Calculated properties

Within r2SCAN meta-GGA, Rb6TiCrO7 (Pc) is found to have a magnetic moment of 0.1 Bohr magnetons per atom.

Co3Fe (Pm-3m) was studied in PW91, where its magnetic moment equals 1.8 Bohr magnetons per atom.

SmVO3 (Pm-3m) was studied in DFT (PBEsol), where its magnetic moment equals 1.1 Bohr magnetons per atom.

Within DFT (PBEsol), ZnCr2O2Se2 (Cm) (spin-polarized, FM) is found to have a magnetic moment of 0.9 Bohr magnetons per atom.

Mg7V (Fm-3m) was studied in RPBE (remark: not the ground state), where its magnetic moment equals 0.3 Bohr magnetons per atom.

Within DFT (PBE), PdNi7 (Pmmm) ((001) in-plane biaxial strain of +1.5%, no out-of-plane cell relaxation) is found to have a magnetic moment of 0.6 Bohr magnetons per atom.

Within r2SCAN meta-GGA, Rb2KMnO3 (C2/m) is found to have a magnetic moment of 0.0 Bohr magnetons per atom.

Ti2CrN3 (P-3m1) (+4.5% shear strain between [1-100] and [0001]) was studied in DFT-LDA, where its magnetic moment equals 0.4 Bohr magnetons per atom.

Within WC, Mn2AuZn (P4/mmm) is found to have a magnetic moment of 0.0 Bohr magnetons per atom.

FeCoO2 (P4/mmm) (+1.5% biaxial strain in the (001) plane) was studied in DFT (PBE) (remark: not the ground state), where its magnetic moment equals 1.7 Bohr magnetons per atom.

Fe2AlB2 (Cmmm) (+0.8% biaxial strain in the (001) plane) was studied in DFT (PBE), where its magnetic moment equals 0.5 Bohr magnetons per atom. When unstrained Fe2AlB2 (Cmmm) is measured, the saturation moment per atom is 0.48 μB (2 K, saturation magnetisation).

Within optB88-vdW, CoPt2NiAl4 (I4mm) is found to have a magnetic moment of 0.1 Bohr magnetons per atom.

A 2D slab of FeBi2Se4 (ε_biax = +1.5% in plane) was studied in WC, where its magnetic moment equals 0.6 Bohr magnetons per atom.

Ni (Fm-3m) (spins ferromagnetic) was studied in DFT (PBEsol), where its magnetic moment equals 0.6 Bohr magnetons per atom. In experiments on Ni (fcc, Fm-3m), the saturation moment per atom is 0.604 μB.

Within DFT-LDA, VAg3 (Pm-3m) is found to have a magnetic moment of 0.8 Bohr magnetons per atom.

MnRhNiPb (F-43m) was studied in DFT (PBEsol), where its magnetic moment equals 1.1 Bohr magnetons per atom.

MnCuCd2 (P4/mmm) ((001) biaxial strain, ε = +1.2%) was studied in DFT (PBEsol), where its magnetic moment equals 0.9 Bohr magnetons per atom.

NaFeO2 (C2/m) ((001) in-plane biaxial strain of +2%, no out-of-plane cell relaxation) was studied in PBEsol+U, where its magnetic moment equals 0.0 Bohr magnetons per atom. In experiments on unstrained NaFeO2 (R-3m), the saturation moment per atom is 1.25 μB (in a saturating field, pulsed-field magnetization to 25 T).

Within DFT-LDA, Co3Ir (P4/mmm) (cell parameters taken from Co3Cu) is found to have a magnetic moment of 1.0 Bohr magnetons per atom.

Within DFT (PBEsol), Fe2CoPt (Cmmm) is found to have a magnetic moment of 1.8 Bohr magnetons per atom.

Li3Co2SbO6 (C2/m) was studied in DFT (PBE), where its magnetic moment equals 0.5 Bohr magnetons per atom.

Within DFT-LDA, Ru2MnSn (Fm-3m) (remark: not the ground state) is found to have a magnetic moment of 0.8 Bohr magnetons per atom.

Within DFT (PBEsol), MnCoNi6 (P4/mmm) ((001) biaxial strain, ε = -0.8%) is found to have a magnetic moment of 1.1 Bohr magnetons per atom.

Within BLYP, FePtPdNi (Pmmm) is found to have a magnetic moment of 1.1 Bohr magnetons per atom.

CoCu2 (C2/m) (cell parameters taken from PtCu2) was studied in DFT (PBE), where its magnetic moment equals 0.6 Bohr magnetons per atom.

Rh6AgNi (P-6m2) was studied in revTPSS, where its magnetic moment equals 0.5 Bohr magnetons per atom.

MgCo4Ge6 (I-42m) was studied in DFT (PBE), where its magnetic moment equals 0.0 Bohr magnetons per atom.

Co4Al3Si (R3) ((0001) biaxial strain, ε = +0.8%) was studied in DFT-LDA, where its magnetic moment equals 0.2 Bohr magnetons per atom.

Ba2NiCo2O6 (R-3m) was studied in PBE+U, where its magnetic moment equals 0.0 Bohr magnetons per atom.

Within r2SCAN meta-GGA, LiMg2Mn3O8 (R3m) is found to have a magnetic moment of 0.7 Bohr magnetons per atom.

Within DFT (PBE), MnRhCd2 (Fm-3m) is found to have a magnetic moment of 0.9 Bohr magnetons per atom.

Mn2Tc2O7 (I4_1/amd) was studied in PBE+U, where its magnetic moment equals 0.0 Bohr magnetons per atom.